When unstrained CuBr (F-43m) is measured, the optical gap is 2.97 eV (the lowest exciton, extrapolated to 0 K). According to PBE0, γ-CuBr (F-43m) (+1.6% uniaxial strain along [110]) has a calculated minimum vertical band gap of 2.863 eV.
According to DFT (PBEsol), Nb4AsP3 (Cc) (Cc order with 38% unlike pairs) (remark: doubtful: it includes the strain energy of another functional's geometry) has a ΔHf of -0.98 eV atom⁻¹.